PBE+D3(BJ) run on SbVS4 [P-6m2] finished: calculated density = 4.339 g/cm^3, average nearest-neighbor distance = 2.504 angstrom, a = 3.344 angstrom, c lattice constant = 11.90 angstrom, average of the 3 shortest interatomic distances from the S site = 2.504 angstrom
DFT-r2SCAN run on monoclinic Er2Si2O7 [C2/m, no. 12] finished: magnetic moment = 0.55 μB per atom
revPBE run on monoclinic YSc4In3N8 [Pm, no. 6], (001) in-plane biaxial strain of +2% finished: electron effective mass = 0.36 m₀
PET-OMat-S (machine-learned potential) run on Ni4AuCuSn2 [R-3m], -3.6% biaxial strain in the (10-10) plane finished: energy relative to the unstrained structure = 10.32 meV/atom, avg. in-plane stress (+ = tension) = -3.631 GPa
DFT-PBEsol run on rhombohedral CoNi2Cu2 [R3m, no. 160], (0001) in-plane biaxial strain of -1.5% finished: magnetic moment = 0.43 μB per atom
DFT-PBE run on rhombohedral ZnTiCO [R3m, no. 160] finished: elastic stiffness coefficient c44 = 29.82 GPa
DFT-r2SCAN run on monoclinic NbMo5N6 [C2/m, no. 12], under uniaxial strain of +3% in the [001] direction finished: a = 12.45 angstrom, b lattice parameter = 2.840 angstrom, c lattice constant = 7.789 angstrom, calculated density = 8.816 g/cm^3, average nearest-neighbor distance = 2.162 angstrom, minimum distance from Mo to its nearest neighbors = 2.142 angstrom
DFT-PBE run on galena (PbS), (001) in-plane biaxial strain of -1.5% (remark: doubtful) finished: min. optical phonon freq. at Γ (imag. as negative) = 39.49 1/cm
DFT-PBEsol run on SnPtSe4, sheet, +3% biaxial strain in its plane finished: calculated Eg^dir = 1.158 eV
GFN1-xTB (tight binding) run on rhombohedral GaN [R-3m, no. 166] finished: min. optical phonon freq. at Γ (imag. as negative) = 92.87 1/cm
DFT-HSE06 run on trigonal ScCu2GaO4 [P-3m1, no. 164], (0001) in-plane biaxial strain of -3% finished: calculated Eg^dir = 3.675 eV
DFT-PBE run on Ge [Ia-3] (remark: without LO-TO splitting) finished: highest optical phonon frequency at Γ = 227 1/cm [expt.: Ge (Fd-3m): highest zone-centre phonon = 301 cm⁻¹ (Raman spectroscopy)]